DFT results

At the EAM (force field) level, CoCu$_3$Al$_3$ [R3m, no. 160] (+1.2% (0001) biaxial strain) (remark: doubtful: it relaxed to a cell whose proportions differ from the given one's by over 8%) shows a volume of 14.1 Å³ per atom.
According to DFT (PBEsol), NaPSeTe [R3m] has a volume of 23.7 Å³ per atom.
According to MACE-MPA-0 (machine-learned potential), Ba3HfTiO7 [I4mm] has a volume of 15.5 Å³ per atom.
According to SCAN, PbMoO3 [Pm-3m] (at 20 GPa) has a volume of 11.7 Å³ per atom.
At the DFT-LDA level, NbWFe$_2$Ga$_4$Ge$_4$ [I$\bar{4}$2m, no. 121] (remark: not the ground state) shows a volume of 15.3 Å³ per atom.
At the PBEsol+D3 level, CaMgAsBr [Pmm2, no. 25] (under 2 GPa) shows a volume of 23.1 Å³ per atom.
At the PET-OMat-S (machine-learned potential) level, MnSe [P6$_3$/mmc, no. 194] (uniaxial [0001] strain of -0.5%) shows a volume of 19.0 Å³ per atom. Experimentally, unstrained MnSe (P63mc) has a volume of 24.70 Å³/atom (diffraction).
According to r2SCAN meta-GGA, IrCu [R$\bar{3}$m, no. 166] has a volume of 13.2 Å³ per atom.
According to MACE-MPA-0 (machine-learned potential), Au2In [P63/mmc] has a volume of 19.8 Å³ per atom.
At the DFT-LDA level, CoNi3Si8 [R-3m] (-1% uniaxial strain along [100]) shows a volume of 12.6 Å³ per atom.
At the DFT (PBEsol) level, MnPdPtNi$_9$ [P4mm, no. 99] shows a volume of 11.4 Å³ per atom.
At the DFT-LDA level, LiPd$_2$Sn [Fm$\bar{3}$m, no. 225] shows a volume of 15.0 Å³ per atom. As measured, it has a volume of 15.36 Å³/atom (diffraction).
At the DFT (PBE) level, L12 PdCo$_3$ shows a volume of 12.1 Å³ per atom.
According to GFN1-xTB (tight binding), Cu (uniaxial [110] strain of -0.8%) has a volume of 14.0 Å³ per atom. As measured, unstrained Cu (Fm-3m) has a volume of 11.58 Å³/atom (diffraction).
According to DFT (PBE), orthorhombic ZrTaGe2 [Pmm2, #25] has a volume of 18.4 Å³ per atom.
According to DFT (PBEsol), PtNi$_3$Al$_4$ [Pm, no. 6] (uniaxial [010] strain of +2%) has a volume of 12.8 Å³ per atom.
At the MACE-MPA-0+D3(BJ) (machine-learned potential) level, HfZrGe$_2$O$_8$ [I$\bar{4}$, no. 82] (-3% (001) biaxial strain) shows a volume of 10.2 Å³ per atom.
According to rev-vdW-DF2, Ge$_2$InSbS$_5$ [R3m, no. 160] has a volume of 22.5 Å³ per atom.
At the DFT (PBE) level, InGaPAs [R3m, no. 160] (uniaxial [11$\bar{2}$0] strain of +1.5%) shows a volume of 25.3 Å³ per atom.
According to DFT (PBE), LuLaIr$_6$B$_4$ [P6/mmm, no. 191] (uniaxial [0001] strain of +3%) has a volume of 14.0 Å³ per atom.
At the SevenNet-0+D3(BJ) (machine-learned potential) level, Pb$_2$ZrSnO$_6$ [Cm, no. 8] (+2.4% (001) biaxial strain) shows a volume of 14.8 Å³ per atom.
According to DFT (PBE), ZnGeN$_2$ [P2$_1$/c, no. 14] has a volume of 12.5 Å³ per atom. In experiments on ZnGeN2 (Pna21), the volume is 11.40 Å³/atom (diffraction).
According to SevenNet-l3i5 (machine-learned potential), NaAuC2N2 [R-3] (-1% biaxial strain in the (0001) plane) has a volume of 18.0 Å³ per atom.
At the r²SCAN+rVV10 level, cerussite (PbCO$_3$) shows a volume of 12.9 Å³ per atom. When it is measured, the volume is 13.54 Å³/atom (diffraction).
According to PET-OMAD-S (machine-learned potential), pyrite-type GeO$_2$ has a volume of 8.7 Å³ per atom. When GeO2 (P42/mnm) is measured, the volume is 9.26 Å³/atom (diffraction).
According to DFT (PBEsol), CuMgSe$_2$ [R3m, no. 160] (uniaxial [0001] strain of -1%) has a volume of 22.8 Å³ per atom.
At the DFT-LDA level, VZn$_2$Al [P4/mmm, no. 123] (-2% (100) biaxial strain) shows a volume of 12.8 Å³ per atom.
According to DFT (PBE), In$_4$AlP$_4$Sb [Cm, no. 8] has a volume of 26.9 Å³ per atom.
At the DFT (PBE) level, Ni [Fm-3m] shows a volume of 10.9 Å³ per atom. In the lab, it shows a volume of 10.94 Å³/atom (diffraction).
At the DFT (PBEsol) level, Sr$_2$ZrSnO$_6$ [I4/m, no. 87] (uniaxial [001] strain of -1.6%) shows a volume of 13.4 Å³ per atom.
According to DFT-LDA, AgAl [R$\bar{3}$m, no. 166] (-1.2% (0001) biaxial strain) has a volume of 15.6 Å³ per atom.
According to revTPSS, W$_2$C [P$\bar{3}$1m, no. 162] has a volume of 12.3 Å³ per atom.